According to PBEsol, Ta2O5 (I4/mmm) has a softest optical mode frequency at q = 0 (negative if unstable) of -177.0 cm^-1 and an average ε∞ of 4.199. As measured, Ta2O5 (phase not stated) has an electronic permittivity of 4.84 (from refractive index squared).

At the PBE level, ordered AlP0.75As0.25 (Amm2) shows a softest optical mode frequency at q = 0 (negative if unstable) of 88.59 cm^-1.

At the GFN1-xTB (tight binding) level, Ge11Si (P3m1) shows a softest optical mode frequency at q = 0 (negative if unstable) of 33.55 cm^-1.

According to PET-OMAD-S (machine-learned potential), In5GaAs6 (P31m) has a softest optical mode frequency at q = 0 (negative if unstable) of 40.09 cm^-1.

At the PBE level, Ga2AlP3 (I-4m2) (-0.8% biaxial strain in the (001) plane) shows a softest optical mode frequency at q = 0 (negative if unstable) of 96.18 cm^-1.

According to PBEsol, ordered In0.5Ga0.5P (P3m1) (+1.2% biaxial strain in the (0001) plane) has a softest optical mode frequency at q = 0 (negative if unstable) of 60.15 cm^-1.

According to PBEsol, ordered GeTe0.25Se0.75 (R3m) (at 8 GPa) has a softest optical mode frequency at q = 0 (negative if unstable) of 21.30 cm^-1.

According to PBE, ZrO2 (P4_2/nmc) has a softest optical mode frequency at q = 0 (negative if unstable) of 72.86 cm^-1.

At the PET-OMat-S (machine-learned potential) level, CrFePt2Ni4 (Pmmm) shows a softest optical mode frequency at q = 0 (negative if unstable) of 96.59 cm^-1.

According to revPBE+D3, hexagonal LaCl3 has a softest optical mode frequency at q = 0 (negative if unstable) of 82.71 cm^-1.

At the PET-OMat-S (machine-learned potential) level, an isolated sheet of CdBrI (+1.6% biaxial strain in its plane) shows a softest optical mode frequency at q = 0 (negative if unstable) of 55.02 cm^-1.

According to MACE-MPA-0 (machine-learned potential), Mg5HgO6 (Cmmm) has a softest optical mode frequency at q = 0 (negative if unstable) of 70.22 cm^-1.

According to PBE+D3, ordered CdS0.5Se0.5 (R3m) (+1% biaxial strain in the (0001) plane) has a softest optical mode frequency at q = 0 (negative if unstable) of 34.54 cm^-1.

At the CHGNet 0.3.0 (machine-learned potential) level, Pt3TeO6 (R3) (remark: doubtful: it relaxed to a cell whose proportions differ from the given one's by over 8%) shows a softest optical mode frequency at q = 0 (negative if unstable) of 85.30 cm^-1.

At the PBEsol level, HgTe (P3221) shows a softest optical mode frequency at q = 0 (negative if unstable) of 26.19 cm^-1.

At the PET-OMat-S (machine-learned potential) level, Mn2Fe3Pt3 (Pmm2) shows a softest optical mode frequency at q = 0 (negative if unstable) of 77.02 cm^-1.

At the PBE+D3(BJ) level, ordered WS1.75Se0.25 (P3m1) (+2.4% biaxial strain in the (0001) plane) shows a softest optical mode frequency at q = 0 (negative if unstable) of 18.51 cm^-1.

At the PBEsol level, Bi2SbS3 (P-3m1) shows a softest optical mode frequency at q = 0 (negative if unstable) of 55.90 cm^-1.

According to PBEsol, ordered Ga0.5Al0.5N (C2/m) (on the lattice of ScAlN2) has a softest optical mode frequency at q = 0 (negative if unstable) of 120.2 cm^-1, an average ε∞ of 7.426 and a long-wavelength refractive index n∞ averaged over polarisation directions of 2.725. Measurements on Ga0.5Al0.5N (alloy, P63mc) find an electronic permittivity of 4.4 (film, in the basal plane, infrared ellipsometry).

At the PET-OMat-S (machine-learned potential) level, NaHgCl2 (P4/mmm) shows a softest optical mode frequency at q = 0 (negative if unstable) of 53.48 cm^-1.

According to r2SCAN, NiAs-type SnCu (+0.5% uniaxial strain along [0001]) has a softest optical mode frequency at q = 0 (negative if unstable) of 108.0 cm^-1.

According to PET-MAD-S 1.6+D3(BJ) (machine-learned potential), MoAsBr (R3m) (at 1 GPa) has a softest optical mode frequency at q = 0 (negative if unstable) of 145.8 cm^-1.

At the PBE+D3(BJ) level, GaAlAs2 (P3m1) (-2.4% biaxial strain in the (0001) plane, other dimensions held) shows a softest optical mode frequency at q = 0 (negative if unstable) of 55.71 cm^-1.

At the EAM (force field) level, CsCl-type NiAl (+1.6% biaxial strain in the (111) plane, other dimensions held) shows a softest optical mode frequency at q = 0 (negative if unstable) of 301.5 cm^-1.

According to PBEsol, an isolated sheet of WO2 has a softest optical mode frequency at q = 0 (negative if unstable) of 489.7 cm^-1.

At the PET-OMAD-S (machine-learned potential) level, RhCu3 (Cmmm) (-1.5% biaxial strain in the (001) plane) shows a softest optical mode frequency at q = 0 (negative if unstable) of 93.42 cm^-1.

According to PET-MAD-S 1.6 (machine-learned potential), SnZr2N4 (Imma) has a softest optical mode frequency at q = 0 (negative if unstable) of 90.32 cm^-1.

At the PBE level, Zr3Ge3N8 (R-3m) shows a softest optical mode frequency at q = 0 (negative if unstable) of -76.52 cm^-1.

According to PET-OMat-S+D3(BJ) (machine-learned potential), GaAl6As6Sb (R3m) has a softest optical mode frequency at q = 0 (negative if unstable) of 35.88 cm^-1.

According to GFN1-xTB (tight binding), ordered PbTe0.25Se0.75 (Pm-3m) (-3.6% uniaxial strain along [111], other dimensions held) has a softest optical mode frequency at q = 0 (negative if unstable) of -45.93 cm^-1.

At the SevenNet-l3i5 (machine-learned potential) level, Sr2MgB2O6 (C2/m) shows a softest optical mode frequency at q = 0 (negative if unstable) of 91.30 cm^-1.

At the r2SCAN level, hcp Ir (P6_3/mmc) (+2% biaxial strain in the (0001) plane) shows a softest optical mode frequency at q = 0 (negative if unstable) of 123.4 cm^-1.